First-principles data

* Au₂PdSn (I4̄m2, No. 119): DFT (PBEsol) (remark: without LO-TO splitting) highest zone-center phonon frequency 146 cm⁻¹
* Ge₉C (R3m, No. 160), +1.6% strain applied along the [0001] axis: r2SCAN meta-GGA (remark: without LO-TO splitting) highest zone-center phonon frequency 622 cm⁻¹
* V₄NiPd (Cmmm, No. 65), ε_biax = +1.5% in the (001) plane: SevenNet-l3i5 (machine-learned potential) (remark: without LO-TO splitting) highest zone-center phonon frequency 258 cm⁻¹
* AlB2-type CrB2 (P6/mmm), +0.75% biaxial strain in the (11-20) plane: r2SCAN meta-GGA (remark: without LO-TO splitting) highest zone-center phonon frequency 885 cm⁻¹
* Cd₃ZnTe₄ (I4̄2m, No. 121): DFT-LDA (remark: without LO-TO splitting) highest zone-center phonon frequency 183 cm⁻¹
* MgS (R3m, No. 160): DFT (PBEsol) (remark: without LO-TO splitting) highest zone-center phonon frequency 411 cm⁻¹ [experiment: MgS (Fm-3m): highest zone-centre phonon = 240 cm⁻¹ (infrared spectroscopy)]
* Mg₆Ga₃Si₂Ge (C2, No. 5): PET-OMAD-S (machine-learned potential) (remark: without LO-TO splitting) highest zone-center phonon frequency 318 cm⁻¹
* Cs₄ZnSb₂ (R3̄m, No. 166), lattice fixed to that of Fr₄ZnSb₂: r2SCAN meta-GGA (remark: without LO-TO splitting) highest zone-center phonon frequency 274 cm⁻¹
* Z phase (TaCrN), ε_biax = +0.75% in the (001) plane: HSE06 hybrid DFT (remark: without LO-TO splitting) highest zone-center phonon frequency 599 cm⁻¹
* TiV₂S₃Se₃ (P3m1, No. 156): r2SCAN+D3(BJ) (remark: without LO-TO splitting) highest zone-center phonon frequency 391 cm⁻¹
* BaAuZn₂Si (I4mm, No. 107): PET-OMat-S (machine-learned potential) (remark: without LO-TO splitting) highest zone-center phonon frequency 238 cm⁻¹
* KBe₂BO₃F₂ (R32, No. 155): DFT (PBEsol) (remark: without LO-TO splitting) highest zone-center phonon frequency 1298 cm⁻¹